formula	symmetry	system	lab value	functional	remark	result
Cd2ZnS2Se	Imm2	-	-	rSCAN	doubtful: it includes the strain energy of another functional's geometry	energy of formation -0.8 eV per atom
antiperovskite PbCa3O	Pm-3m	-1% [110] uniaxial strain	unstrained PbCa3O (Pm-3m): volume = 22.77 Å³/atom (diffraction)	r2SCAN+rVV10	-	volume 22 Å³ per atom
SnAsSe	-	2D sheet, lattice parameters set to GeAsSe values	-	r2SCAN+rVV10	-	electron affinity 3.6 eV
zinc indium selenide	Aem2	ε_biax = +2.4% in the (001) plane, all other strains zero	-	PBEsol	-	hole mass (harmonic mean over directions) 0.299 m_e; energy relative to the unstrained cell 6.424 meV/atom; mean in-plane stress, positive in tension 1.595 GPa
pyrite-type SiO2	Pa-3	-	SiO2 (P3221): volume = 12.56 Å³/atom (298 K, diffraction)	PBEsol	-	volume 7 Å³ per atom
tungsten(IV) selenide	-	2D sheet	-	rev-vdW-DF2	-	electron affinity 3.7 eV
Ti2W2Si3Ge	Pm	-	-	PET-OMat-S (machine-learned potential)	-	shear modulus (Hill average) 72.98 GPa; Young's modulus (Hill average) 189.5 GPa
Cs3CuO	P63/mmc	+1% uniaxial strain along [1-100], other dimensions held	-	HSE06	-	calculated band gap 2.4 eV